## ZrS3 (P21/m), sheet, 2 layers
HISS results
calculated E_gap: 2.40 eV
measured: bulk ZrS3 (ZrSe3 type, P21/m): optical gap 2.2 eV (optical absorption)

## Hf2ZrNbN3 (R3m), (11-20) surface, 7.9 Å film
DFT-PBEsol results
calculated E_gap: 0.00 eV

## SnCu2Te3 (Imm2), (100)-oriented surface, film thickness 6.5 Å
r2SCAN+SOC results
calculated E_gap: 0.00 eV

## BiInO2 (P6_3/mmc), (10-10)-oriented surface, film thickness 11.6 Å
DFT-r2SCAN results
calculated E_gap: 0.00 eV

## Cr5V3C4O4 (Cm)
PBEsol+DMFT results
calculated E_gap: 0.00 eV

## weberite-type Na2Te2O7
N12 results
calculated E_gap: 1.04 eV

## RuCs4O4 (I4/m), (100)-oriented surface, film thickness 17.0 Å
HISS results
remark: not the ground state
calculated E_gap: 2.15 eV

## Fe2GdB2 (I4/mmm), (101)-oriented surface, film thickness 6.7 Å
PBEsol+DMFT results
remark: 4f levels left out
calculated E_gap: 0.00 eV

## HgCd2S2Se (Cmc2_1), (100)-oriented surface, film thickness 6.3 Å
HISS results
calculated E_gap: 2.72 eV

## Co8Mo (I4/mmm)
HISS results
calculated E_gap: 0.00 eV

## HfTaNb2S8 (C2/m)
r2SCAN+D3(BJ) results
calculated E_gap: 0.00 eV

## AuPd3Lu (Cm)
DFT-HSE06 results
calculated E_gap: 0.00 eV

## SnCu2Cl6 (R3)
HISS results
calculated E_gap: 3.00 eV

## SrSiV2O8 (P-3), (10-10)-oriented surface, film thickness 4.6 Å
HISS results
calculated E_gap: 4.50 eV

## InBaP, thin (100)-oriented layer, film thickness ~8 Å, plane indexed on the ordered lattice, Ca replacing the outermost Ba atoms
DFT-r2SCAN results
calculated E_gap: 0.00 eV

## Al5As3Sb2 (Imm2), (100) surface, 8.3 Å film
DFT-HSE06 results
calculated E_gap: 1.64 eV

## Ru3RhAl4 (I4/mmm), (100) surface, 10.5 Å film
HISS results
calculated E_gap: 0.00 eV

## GeSi5 (P2_1/m), (001)-oriented surface, slab thickness 9.5 Å, H-passivated
HISS results
calculated E_gap: 1.95 eV

## Cu3KRb2As2 (R-3m)
DFT-HSE06 results
calculated E_gap: 2.10 eV

## Bi2Pd4Sr, thin (001)-oriented layer, film thickness ~11 Å, plane indexed on the ordered lattice, Sb replacing the outermost Bi atoms
DFT-PBEsol results
calculated E_gap: 0.00 eV

## NiRu4Y5 (P4/mmm), (101)-oriented surface, film thickness 9.9 Å
DFT-HSE06 results
calculated E_gap: 0.00 eV

## AlPtCoIr (P4mm), (110)-oriented surface, film thickness 7.8 Å
HISS results
calculated E_gap: 0.00 eV

## AuSc, thin (110)-oriented layer, film thickness ~14 Å
DFT-PBEsol results
calculated E_gap: 0.00 eV

## ZnScMg2 (I4/mmm), (100)-oriented surface, film thickness 6.8 Å
DFT-HSE06 results
calculated E_gap: 0.00 eV

## Zr2Ti3Ge4 (P21/c)
r2SCAN+D3(BJ)-ATM results
calculated E_gap: 0.00 eV

## AlLaGe2, thin (001)-oriented layer, film thickness ~7 Å, plane indexed on the ordered lattice, Co replacing the outermost Al atoms
DFT-HSE06 results
calculated E_gap: 0.00 eV

## HgCdOSe (Pca2_1), (100)-oriented surface, film thickness 16.7 Å
HSE12s+SOC results
calculated E_gap: 0.78 eV

## LaZnAs2 (P4/nmm), (100) surface, 8.1 Å film
DFT-PBEsol results
calculated E_gap: 0.00 eV

## GeSbTe (Pnna), sheet, 2 layers
DFT (LDA) results
calculated E_gap: 0.93 eV

## rubidium metavanadate (Pbcm), (010)-oriented surface, film thickness 5.7 Å
DFT-HSE06 results
calculated E_gap: 4.64 eV
measured: bulk RbVO3 (Pbcm): band gap 3.1 eV (powder, 295 K, diffuse reflectance)

## GaIn2BSb4 (Pm)
DFT-HSE06 results
calculated E_gap: 0.00 eV

## Ga2HfY2 (P4/mbm)
HSE12s results
calculated E_gap: 0.00 eV